DFT results

When WO₃ (space group Pm-3m) (+0.8% biaxial strain in the (111) plane) is calculated with DFT (PBEsol), the volume is 13.9 Å³ per atom. When unstrained WO3 (P21/c) is measured, the volume is 13.22 Å³/atom (diffraction).
We ran DFT (LDA) on Rh (at 3 GPa) and found that its volume is 13.1 Å³ per atom. Experimentally, Rh (Fm-3m) at ambient pressure has a volume of 13.75 Å³/atom (diffraction).
We ran PBEsol+D3(BJ) on Li₆NCl₃ (space group I4/m) and found that its volume is 14.3 Å³ per atom.
We ran DFT (PBE) on ordered IrNiSi₀.₅Ge₁.₅ (space group Pm) (at 12 GPa) and found that its volume is 13.7 Å³ per atom.
When MgHfTiO₅ (space group Amm2) (-3% biaxial strain in the (100) plane) is calculated with SevenNet-0 (machine-learned potential), the volume is 12.2 Å³ per atom.
We ran DFT (PBEsol) on TaNb₂C₃ (space group P-6m2) (-1.2% biaxial strain in the (0001) plane) and found that its volume is 12.7 Å³ per atom.
We ran DFT (PBEsol) on Sr₂MoReO₆ (space group Fm-3m) and found that its volume is 12.2 Å³ per atom.
We ran PET-OMAD-S (machine-learned potential) on ordered PtGe₀.₂₅Si₀.₇₅ (space group Pmc2₁) (+1% uniaxial strain along [010]) and found that its volume is 15.2 Å³ per atom.